{"formula": "Co4PtNi", "sg": "P6/mmm", "case": "at 6 GPa", "xc": "r2SCAN+rVV10", "volume [Å³/atom]": 11.4}
{"formula": "1T-SnSe2", "sg": "P-3m1", "case": "at 4 GPa", "observed": "SnSe2 (P-3m1) at ambient pressure: volume 25.64 Å³/atom (diffraction)", "xc": "r2SCAN+rVV10+SOC", "volume [Å³/atom]": 23.9}
{"formula": "wurtzite boron phosphide", "observed": "BP (F-43m): volume 11.68 Å³/atom (diffraction)", "xc": "LDA", "volume [Å³/atom]": 11.3}
{"formula": "BaNi2P2", "sg": "I4/mmm", "case": "pressure: 1.5 GPa", "xc": "HSE", "remark": "doubtful: it relaxed to a cell whose proportions differ from the given one's by over 8%", "volume [Å³/atom]": 18.2}
{"formula": "AlB2-type zirconium diboride", "sg": "P6/mmm", "observed": "volume 10.18 Å³/atom (diffraction)", "xc": "LDA", "volume [Å³/atom]": 9.9}
{"formula": "Zr4CoPd", "sg": "P4/mmm", "xc": "r2SCAN+rVV10", "volume [Å³/atom]": 19.2}
{"formula": "Li3Ti3Ir3SnSi2", "sg": "Imm2", "xc": "r²SCAN", "volume [Å³/atom]": 13.9}
{"formula": "Ni2AuPb", "sg": "P4/mmm", "xc": "HSE12s", "volume [Å³/atom]": 15.1}
{"formula": "TaP", "sg": "I41md", "xc": "GGA-PBEsol", "volume [Å³/atom]": 15.5}
{"formula": "In5Ga2P5As2", "sg": "R3m", "case": "(0001) in-plane biaxial strain of -1.5%", "xc": "r2SCAN+D3(BJ)-ATM", "volume [Å³/atom]": 24.1}
{"formula": "Ir6Zn3ZrAl2", "sg": "Immm", "case": "(100) in-plane biaxial strain of +0.75%", "xc": "r²SCAN", "volume [Å³/atom]": 14.3}
{"formula": "MgZr3N", "sg": "Pmmm", "case": "(100) in-plane biaxial strain of -3.6%", "xc": "r2SCAN+SOC", "volume [Å³/atom]": 18.1}
{"formula": "OsC4O4", "sg": "Ibam", "observed": "OsC4O4 (P21/c): volume 15.84 Å³/atom (diffraction)", "xc": "rVV10", "volume [Å³/atom]": 15.6}
{"formula": "SnPbGe4", "sg": "Imm2", "xc": "LDA", "volume [Å³/atom]": 27.0}
{"formula": "LuGeS", "sg": "P4/nmm", "xc": "GGA-PBEsol", "volume [Å³/atom]": 19.0}
{"formula": "SnCd2SSe2", "sg": "P3m1", "xc": "r2SCAN-L", "volume [Å³/atom]": 23.7}
{"formula": "Pd2InSn", "sg": "P4/mmm", "xc": "r²SCAN", "volume [Å³/atom]": 17.9}
{"formula": "MnNi3S4", "sg": "P-43m", "case": "-2.25% biaxial strain in the (110) plane", "xc": "r²SCAN", "volume [Å³/atom]": 16.2}
{"formula": "Ti2Sn2Te3SSe4", "sg": "P1", "xc": "SevenNet-l3i5 (machine-learned potential)", "volume [Å³/atom]": 36.1}
{"formula": "AgHg2BSe4", "sg": "I-4", "case": "(001) in-plane biaxial strain of -0.8%", "xc": "MACE-MPA-0 (machine-learned potential)", "volume [Å³/atom]": 25.0}
{"formula": "PbSc2S4", "sg": "R-3m", "observed": "PbSc2S4 (Pnma): volume 21.40 Å³/atom (diffraction)", "xc": "r2SCAN+rVV10+SOC", "volume [Å³/atom]": 22.7}
{"formula": "Zn7S3SeTe3", "sg": "R3m", "xc": "GGA-PBEsol", "volume [Å³/atom]": 23.3}
{"formula": "TlScF6", "sg": "R-3", "case": "uniaxial strain ε = +1.2% along [0001]", "xc": "PET-MAD-S 1.6 (machine-learned potential)", "volume [Å³/atom]": 15.2}
{"formula": "silicon disulfide", "sg": "P3221", "case": "pressure: 3 GPa", "observed": "SiS2 (I-42d) at ambient pressure: volume 21.34 Å³/atom (diffraction)", "xc": "r2SCAN+D3(BJ)-ATM", "volume [Å³/atom]": 19.9}